Calculated properties

Calculations on W$_3$Au$_5$ (Im$\bar{3}$m, no. 229) with PET-OMat-S (machine-learned potential) (remark: doubtful: the cell and its end members may not have kept one structure) yield an energy of mixing from W and Au in the Im-3m structure of 697.4 meV/atom.
Calculations on Pt (platinum) with DFT-PBEsol yield a density of states within about 0.2 eV of the Fermi level of 1.784 states/eV per atom and a mean Fermi velocity of 4.312 10⁵ m/s.
With r2SCAN+D3(BJ), we obtain for a nanosheet of BiSbSe$_3$ (R3m, no. 160) (thickness 1 layer) (remark: doubtful) an electron affinity of 4.8 eV.
Calculations on ordered InSe$_{0.75}$S$_{0.25}$ (Pm, no. 6) with r2SCAN+D4 yield a hole mass (harmonic mean over directions) of 0.269 m_e.
Calculations on a nanosheet of Bi$_2$Te$_2$Se with revPBE yield an electron affinity of 4.4 eV.
Calculations on a neutral scandium monovacancy (V$_{Sc}$) (site 2 of 2) in YSc$_6$InN$_8$ (Cmmm, no. 65) (32-atom host supercell, chemical potentials taken from the elemental phases) with DFT-PBE yield a formation energy of 9.2 eV.
With DFT-PBEsol, we obtain for SnO2 (P42/nmc) a highest zone-centre vibration of the computed cell of 683.1 cm⁻¹.
Calculations on Sn substituting for Ga (site 4 of 4) in Ga4Te2SeS (P3m1) (1 in 16) with DFT (LDA) yield a computed gap between filled and empty levels of 0.000 eV.
Calculations on Nb$_2$Sn$_2$S$_5$Se$_3$ (Cm, no. 8) with PET-OMat-S (machine-learned potential) (remark: doubtful: it includes the strain energy of another functional's geometry) yield a formation energy of -0.6 eV per atom.
Calculations on the (001) surface of Fe$_2$Ni$_3$ (Immm, no. 71) (film 12.7 angstroms in thickness) with DFT-PBE yield a surface energy of 2.3 J/m².
With PBE+D3(BJ), we obtain for a nanosheet of Hg$_2$PI (R3m, no. 160) (3 ML) a mean distance to the nearest neighbour of 2.619 Å, a height between the outermost atoms of 19.62 Å and a mean spacing of the layers of 7.696 Å.
Calculations on the (001) surface of θ-aluminium oxide (C2/m, no. 12) (film 5.5 angstroms in thickness) with r2SCAN+D4 yield an ionization energy of 6.9 eV.
Calculations on ordered Cs$_{0.875}$K$_{0.125}$F (Fm$\bar{3}$m, no. 225) with DFT-r2SCAN yield an electron effective mass of 0.43 electron masses.
Calculations on a neutral titanium monovacancy (V$_{Ti}$) (11-fold site) in Ti$_2$P (P$\bar{6}$2m, no. 189) (27 atoms/cell) with DFT-PBEsol (remark: doubtful) yield a density of states within about 0.4 eV of the Fermi level of 0.708 states/eV per atom.
With DFT-PBE, we obtain for the (100) surface of Te$_5$Se (P2, no. 3) (film 17.4 angstroms in thickness) a computed smallest direct gap of 0.607 eV.
With DFT-PBEsol, we obtain for Pb$_6$S$_3$Se$_2$Te (C2/m, no. 12) (remark: doubtful: the gap is so narrow that the bands may be inverted) a hole mass (harmonic mean over directions) of 0.099 m_e.
With EAM (force field), we obtain for the (100) surface of W2Mo5 (C2/m) (4.7 Å film) a surface energy of 3.2 J/m².
Calculations on the (010) surface of monoclinic zirconium oxide (film 10.5 angstroms in thickness) with DFT-PBE yield an electron affinity of 1.7 eV. In experiments on ZrO2 (phase not stated), the electron affinity is 2.4 eV.
With DFT-PBEsol, we obtain for the (11$\bar{2}$0) surface of LiMg$_7$ (P$\bar{6}$m2, no. 187) (film 4.8 angstroms in thickness) a surface energy of 0.8 J/m².
Calculations on KBe$_2$BO$_3$F$_2$ (R32, no. 155) with DFT-PBEsol yield a lattice constant a of 4.431 Å and a lattice constant c of 18.82 Å. In experiments on KBe2BO3F2 (R32), a = 4.427, c = 18.744 Å.
With DFT-PBEsol, we obtain for a neutral selenium-on-sulfur antisite defect (Se$_{S}$) (site 2 of 2) in Cd$_5$ZnS$_2$Se$_4$ (P3m1, no. 156) (36 atoms/cell) a computed widest gap near the Fermi level of 0.597 eV.
Calculations on the (11$\bar{2}$0) surface of ordered AlP$_{0.6}$As$_{0.4}$ (R3m, no. 160) (film 4.0 angstroms in thickness) with HSE03 yield an electron affinity of 3.6 eV.
With DFT-PBE, we obtain for the (11$\bar{2}$0) surface of ZrWN$_2$ (P$\bar{6}$m2, no. 187) (film 5.5 angstroms in thickness) a mean distance to the nearest neighbour of 2.124 Å, a distance between the film's outermost nuclei of 4.388 Å and a shortest distance between two atoms of 2.045 Å.
With DFT-PBEsol, we obtain for the (11$\bar{2}$0) surface of ordered Cd$_{0.5}$Zn$_{0.5}$Se (P3m1, no. 156) (film 8.3 angstroms in thickness) an electron affinity of 4.1 eV.
With DFT-PBE, we obtain for the (11$\bar{2}$0) surface of CuPt-ordered InP$_{0.5}$As$_{0.5}$ (R3m, no. 160) (film 4.3 angstroms in thickness) an electron affinity of 3.6 eV.
With SevenNet-l3i5 (machine-learned potential), we obtain for ordered Cs$_{0.25}$K$_{0.75}$Br (Im$\bar{3}$m, no. 229) a shear modulus (Hill average) of 6.66 GPa, a Young's modulus (Hill average) of 17.41 GPa, a highest zone-centre vibration of the computed cell of 97.18 cm⁻¹, an energy of mixing from KBr and CsBr in the Pm-3m structure of 19.23 meV/atom, a Poisson's ratio (Hill average) of 0.306 and a longitudinal speed of sound in a polycrystal of 2.693 km/s.
Calculations on MgGeN$_2$ (magnesium germanium nitride) (R$\bar{3}$m, no. 166) with PBE+D3 yield a computed smallest direct gap of 2.828 eV. Measurements on MgGeN2 (Pna21) find a band gap of 4.28 eV (film, optical transmittance).
Calculations on a neutral boron interstitial defect (B$_{i}$) in W (tungsten) (32-atom host supercell, chemical potentials taken from the elemental phases) with PBE+rVV10L (remark: doubtful: it includes the strain energy of another functional's geometry) yield a formation energy of 2.3 eV.
With PET-MAD-S 1.6 (machine-learned potential), we obtain for the (11-20) surface of Si2CGe (R3m) (6.7 Å film) a surface energy of 0.7 J/m².
Calculations on a nanosheet of BiSb$_3$Se$_2$Te$_4$ (Cm, no. 8) (2 ML) with PBE+D3(BJ) yield an ionization energy of 4.8 eV.
With DFT-PBEsol, we obtain for CdPbSSe (R3m) a lattice constant a of 4.067 Å, a lattice constant c of 19.89 Å, a density of 7.528 g/cm³, a mean distance to the nearest neighbour of 2.809 Å and a shortest distance between two atoms of 2.722 Å.
Calculations on the (010) surface of ordered Sn$_{0.5}$Ge$_{0.5}$N (Ima2, no. 46) (film 11.7 angstroms in thickness) with DFT-HSE06 yield a computed band gap of 1.3 eV.